Computed values

* tetragonal Y3Si6N11 [P4bm], -1% uniaxial strain along [001]: mBJ harmonic average of the effective mass of holes over crystal directions 1.742 m₀
* trigonal V3RuCN3 [P3m1]: r2SCAN+rVV10 V/N 9.0 Å³ per atom
* orthorhombic HfTiO2S2 [Cmmm], at 4 GPa: DFT (PBEsol) unit-cell edge length a 6.624 angstrom, unit-cell parameter b 8.582 angstrom, c-axis length 3.121 angstrom, density ρ 6.036 g/cm3, nearest-neighbor distance averaged over all atoms 2.138 angstrom, minimum distance from O to its nearest neighbors 1.980 angstrom
* Ba2TiPbO6 [Amm2], +3% biaxial strain in the (001) plane, other dimensions held: DFT (PBE) elastic strain energy 18.99 meV atom⁻¹, mean in-plane stress (negative in compression) 6.479 GPa
* AuInI4 [C2/m], at 4 GPa: BLYP+D3 V/N 33.1 Å³ per atom
* PbCaTi2O6 [R3m], -1% biaxial strain in the (0001) plane: DFT (PBEsol) theoretical smallest direct gap 2.426 eV
* orthorhombic GaB3P4 [Imm2], at 3 GPa: GFN1-xTB (tight binding) V/N 17.1 Å³ per atom
* cubic rubidium hexafluoronickelate(IV) [Fm-3m]: DFT (PBEsol) theoretical smallest direct gap 1.724 eV
* K2AgFeF6 [Fm-3m]: LDA+U (remark: not the ground state; doubtful) harmonic average of the effective mass of holes over crystal directions 1.431 m₀
* trigonal elemental sulfur [P3121], +0.8% biaxial strain in the (11-20) plane: HSE06@PBE theoretical smallest direct gap 3.017 eV
* cubic ZrCoP [F-43m]: DFT (PBE) density ρ 6.493 g/cm3, nearest-neighbor distance averaged over all atoms 2.469 angstrom, unit-cell edge length a 5.701 angstrom, avg. NN distance at the P site (4 neighbors) 2.469 angstrom
* orthorhombic CaPbZr2O6 [Amm2]: HSEsol theoretical energy band gap 4.31 eV
* trigonal InAlNSb [P3m1]: PET-OMat-S (machine-learned potential) elastic tensor component C44 17.28 GPa, ν_VRH 0.367, longitudinal wave speed cL in a polycrystal 4.156 km s⁻¹, transverse acoustic velocity vT in polycrystalline form 1.903 km s⁻¹, Debye temperature from elastic constants 227.2 K
* tetragonal CaCdF4 [P4/mmm]: DFT (LDA) (remark: doubtful; without LO-TO splitting) highest-frequency Γ mode without LO–TO splitting 408 cm⁻¹
* orthorhombic Sc3Y2N5 [Immm]: MACE-MPA-0 (machine-learned potential) (remark: without LO-TO splitting) highest-frequency Γ mode without LO–TO splitting 601 cm⁻¹
* monoclinic Mg2GeSnO6 [Cc]: MS2 CBM effective mass 0.36 m₀
* monoclinic Ti2NbN3 [C2/m], C2/m order with 50% unlike pairs: DFT (r2SCAN) V/N 9.9 Å³ per atom
* PdSe2O5 [C2/c], -2% biaxial strain in the (010) plane: DFT (LDA) theoretical smallest direct gap 0.540 eV
* cubic RhCo3 [Pm-3m]: DFT (PBE) V/N 12.0 Å³ per atom
* cubic MgTi2O4, +2% biaxial strain in the (001) plane: DFT (r2SCAN) density ρ 3.937 g/cm3, nearest-neighbor distance averaged over all atoms 1.995 angstrom, minimum distance from Ti to its nearest neighbors 2.056 angstrom, maximum distance from Ti to its first-shell neighbors 2.073 angstrom, strain perpendicular to the (001) plane -2.472 % [lab value: unstrained MgTi2O4 (spinel, Fd-3m): density 4.05 g/cm³ (pycnometry)]
* tetragonal PtHg2 [P4/mmm]: DFT (r2SCAN) V/N 22.6 Å³ per atom [lab value: volume 21.33 Å³/atom (diffraction)]
* NiSe [P4/nmm], on the lattice of CuSe: DFT (r2SCAN) electronic DOS in a window of about ±0.2 eV centered on the Fermi energy 1.274 states/eV per atom, avg. Fermi velocity vF 3.046 10⁵ m/s
* SnSSe [Cc], -0.8% uniaxial strain along [010]: DFT (PBEsol) CBM effective mass 0.22 m₀
* orthorhombic Na2Bi2Te3Se [Imm2]: DFT (PBE) (remark: doubtful) harmonic average of the effective mass of holes over crystal directions 0.295 m₀
* HfZr3Ti2N6 [P-3m1]: SevenNet-l3i5 (machine-learned potential) B0 253 GPa
* tetragonal ordered Sn0.5Ge0.5O [P4/nmm]: rev-vdW-DF2 CBM effective mass 0.29 m₀
* tetragonal WTi2 [I4/mmm], -1.5% biaxial strain in the (001) plane: PET-OMAD-S (machine-learned potential) elastic strain energy 2.761 meV atom⁻¹, mean in-plane stress (negative in compression) -1.901 GPa
* zinc-blende magnesium telluride: PBE+D3(BJ) theoretical smallest direct gap 2.247 eV [lab value: band gap 3.5 eV (quoted in the Experimental column of Table 1)]
* tetragonal RhPtCu2 [P4/mmm]: DFT (PBEsol) electronic DOS in a window of about ±0.2 eV centered on the Fermi energy 1.392 states/eV per atom, avg. Fermi velocity vF 2.590 10⁵ m/s, spin polarisation of the electronic states near the Fermi level -23.84 %, largest local spin magnetic moment μ_spin 0.541 Bohr magnetons, direction-averaged Drude plasma frequency 5.838 eV, free-carrier plasma energy in the ab plane 5.787 eV
* monoclinic YIn2Al2N5 [Cm], -1% uniaxial strain along [010]: DFT (PBE) maximum distance from Al to its first-shell neighbors 1.979 angstrom, average transverse strain 0.290 %
* rock-salt carborundum, +1.2% uniaxial strain along [111]: DFT (PBEsol) lowest Γ-point phonon frequency excluding acoustic modes (imaginary reported as negative) 423.9 cm⁻¹
* hexagonal TiReS4 [P-6m2]: PBE+D3(BJ) electronic DOS in a window of about ±0.2 eV centered on the Fermi energy 0.626 states/eV per atom, spin polarisation of the electronic states near the Fermi level 35.98 %, largest local spin magnetic moment μ_spin 0.347 Bohr magnetons